First-principles data

Formula; Symmetry; Case; Method; Remark; Result; experiment
AgCu2In; Pm; -; DFT (r2SCAN); -; atomic volume 15.5 Å3/atom; -
Ga2NP; P3m1; -; DFT (r2SCAN); doubtful: it includes the strain energy of another functional's geometry; formation energy -0.34 eV per atom; -
AgZnFeF6; P321; -; PBE+U; -; atomic volume 13.6 Å3/atom; -
Se4SnTi; P3m1, trigonal; +2.25% strain along [0001], no Poisson relaxation; DFT (LDA); -; "energy relative to the unstrained structure 0.581 meV/atom; uniaxial stress σ (positive in tension) 0.650 GPa"; -
Ba2O6PbTi; Fm-3m, cubic; -; DFT-PBE; -; formation energy -2.41 eV per atom; -
As3Ga7P4; R3m, rhombohedral; -; PET-OMat-S (machine-learned potential); -; wavenumber of the lowest-lying optical phonon at the Brillouin zone centre (negative if imaginary) 37.87 1/cm; -
Ga3PSb2; Imm2; -2.4% biaxial strain in the (010) plane; DFT (r2SCAN); -; wavenumber of the lowest-lying optical phonon at the Brillouin zone centre (negative if imaginary) 64.88 1/cm; -
rock-salt CGe; -; -; CHGNet 0.3.0 (machine-learned potential); -; atomic volume 10.3 Å3/atom; -
BiO3Sc; R3m, rhombohedral; at the lattice parameters of BiRuO3; DFT (r2SCAN); -; "average nearest-neighbour interatomic distance 2.015 Å; Sc-site bond length averaged over the 6 nearest neighbours 2.047 Å"; -
β-InSe; P63/mmc; -3% biaxial strain in the (0001) plane; r2SCAN+D3(BJ)-ATM; -; me* 0.14 mₑ; unstrained InSe (phase not stated): electron mass = 0.143 m_e
BrIPb; -; free-standing 2D crystal; DFT-PBEsol; doubtful; VBM depth below vacuum 6.50 eV; -
BiDyPt; F-43m, cubic; (001) in-plane biaxial strain of +3.6%; TPSS; -; theoretical VBM–CBM gap 0.00 eV; -
BFe2Mo4; Fd-3m, cubic; -; DFT-PBE; -; atomic volume 13.3 Å3/atom; -
Ca2TiSiO6; P4/mmm; -; SevenNet-l3i5+D3(BJ) (machine-learned potential); -; formation energy -3.05 eV per atom; -
Ba2O6SbTa; P4/mmm, tetragonal; -; DFT-PBEsol; -; formation energy -2.52 eV per atom; -
KIn2CSb; P4mm; +3% biaxial strain in the (001) plane, other dimensions held; DFT-PBE; doubtful; energy relative to the unstrained structure 13.63 meV/atom; -
CuGaSSe; Cc; +1.5% biaxial strain in the (001) plane; DFT-PBE; -; "energy relative to the unstrained structure 2.415 meV/atom; average in-plane stress (tensile positive) 1.224 GPa"; -
PtSSe3Zr; -; free-standing 2D crystal; DFT (r2SCAN); doubtful; VBM depth below vacuum 5.70 eV; -
FePtNi6; P4/mmm; +1% biaxial strain in the (110) plane; DFT (LDA); -; magnetic moment per atom 0.85 μB/atom; -
NiPt3Si4; Pm, monoclinic; -; PET-OMat-S (machine-learned potential); -; atomic volume 14.5 Å3/atom; -
SrSbBr; Fdd2; -; PET-MAD-S 1.6 (machine-learned potential); -; K0 28 GPa; -
Al2As2GaP; P3m1, trigonal; (0001) in-plane biaxial strain of +2%; DFT-PBEsol; -; "a 4.041 Å; lattice constant c 9.610 Å; ρ 3.721 g/cm³; average nearest-neighbour interatomic distance 2.425 Å; distance from phosphorus to the closest atom in its first coordination shell 2.368 Å; maximum first-shell P–neighbour separation r_max 2.436 Å"; -
N2SrZr; R-3m, rhombohedral; -; DFT-PBE; -; atomic volume 14.7 Å3/atom; -
In5P3Sb2; I-4m2; -; DFT (r2SCAN); -; atomic volume 29.3 Å3/atom; -
O8Sn7Zn; Pmm2, orthorhombic; -; DFT (LDA); -; direction-averaged hole mass mh (harmonic mean) 1.716 mₑ; -
CrN2Ta; Pmm2, orthorhombic; -; PW91; -; "DOS within ~0.2 eV of EF 0.466 states/eV per atom; mean Fermi speed 2.513 10⁵ m/s; DOS spin polarization near EF -12.81 %; maximum spin magnetic moment on a single atom 0.222 μB"; -
InNi2O6Sb; R3, rhombohedral; (0001) in-plane biaxial strain of -3%; mBJ; -; maximum spin magnetic moment on a single atom 1.749 μB; InNi2O6Sb (R3): ordered moment = 1.89 μB (for Ni, at 1.7 K, by neutron diffraction, on a powder)
KNiF3; P4/mmm; -; hybrid DFT (HSE06); -; maximum spin magnetic moment on a single atom 1.809 μB; KNiF3 (cubic, Pm-3m): ordered moment = 2.2 μB (for Ni, 4.2 K)
Ga2InP3; Imm2, orthorhombic; -; MACE-MPA-0 (machine-learned potential); -; formation energy -0.35 eV per atom; -
HfNi2Si2; I4/mmm, tetragonal; -; DFT-PBE; -; "DOS within ~0.2 eV of EF 0.524 states/eV per atom; Drude plasma energy ħω_p averaged over directions 5.306 eV; in-plane Drude plasma frequency 4.649 eV; ωp ∥ c 6.423 eV; ⟨ρλ⟩ (orientational average) 9.872 10⁻¹⁶ Ω m²; basal-plane ρλ 11.89 10⁻¹⁶ Ω m²"; -
Cl2Mn; C2/m, monoclinic; (001) in-plane biaxial strain of -1%; rev-vdW-DF2; -; "a 6.243 Å; unit-cell parameter b 3.612 Å; lattice constant c 6.209 Å; ρ 3.170 g/cm³; average nearest-neighbour interatomic distance 2.514 Å; distance from chlorine to the closest atom in its first coordination shell 2.514 Å"; unstrained Cl2Mn (scacchite, R-3m): density = 2.988 g/cm³ (298 K, X-ray diffraction)
Ag2Mg; Immm, orthorhombic; -2.25% uniaxial strain parallel to [001]; DFT (LDA); -; atomic volume 16.5 Å3/atom; -